Simulation summary

* Ba<sub>2</sub>SrTi<sub>3</sub>O<sub>9</sub> (Cmmm, #65), external pressure of 8 GPa: DFT (PBE) computed band gap 1.85 eV
* beta-gallium(II) sulfide (P6<sub>3</sub>/mmc, #194), -1.5% equibiaxial strain in (0001): GW (G0W0@PBE) computed band gap 2.47 eV [lab value: unstrained GaS (P63/mmc): band gap = 2.5 eV]
* ordered Sn<sub>0.25</sub>Ge<sub>0.25</sub>Si<sub>0.5</sub>O<sub>2</sub> (P3, #143), external pressure of 8 GPa: r2SCAN+D3(BJ) computed band gap 3.69 eV
* stishovite (silica): r2SCAN meta-GGA computed band gap 6.15 eV [lab value: optical gap = 8.75 eV (single crystal, 290 K, optical absorption threshold)]
* TiNiAl<sub>4</sub> (Amm2, #38), +3% [100]/[001] shear strain: DFT (PBE) computed band gap 0.00 eV
* PbSb<sub>2</sub>Te<sub>4</sub> (I-4m2, #119): B3LYP computed band gap 0.00 eV
* Pb<sub>3</sub>S<sub>2</sub>Se (I4/mmm, #139), +1.5% uniaxial deformation along [001]: DFT (PBE) computed band gap 0.41 eV
* Ta<sub>4</sub>Ru<sub>2</sub>C<sub>3</sub>N<sub>3</sub> (P-62m, #189): WC computed band gap 0.00 eV
* β-tin nitride: HSE06+D3(BJ) computed band gap 1.37 eV [lab value: Sn3N4 (γ, spinel, Fd-3m): band gap = 1.55 eV]
* CsLiI2 (P-3m1): HSE06@PBE computed band gap 4.38 eV
* ordered Ga<sub>0.625</sub>Al<sub>0.375</sub>Se (P3m1, #156), +1% equibiaxial strain in (0001): PBE+D3 computed band gap 0.93 eV
* B2 sodium bromide: DFT (PBE) computed band gap 2.90 eV [lab value: NaBr (NaCl structure, Fm-3m): band gap = 7.5 eV]
* B1 rubidium iodide: r2SCAN meta-GGA computed band gap 4.49 eV [lab value: band gap = 6.37 eV]
* CuCdInO<sub>3</sub> (P3m1, #156): SCAN computed band gap 0.00 eV
* NbV2O6 (P-3m1), on the lattice of NbZr2O6: DFT (PBE) computed band gap 0.00 eV
* Hf<sub>2</sub>ZrS<sub>6</sub>, ultrathin sheet, in-plane ε<sub>xx</sub> = ε<sub>yy</sub> = +2%: DFT (PBE) computed band gap 1.37 eV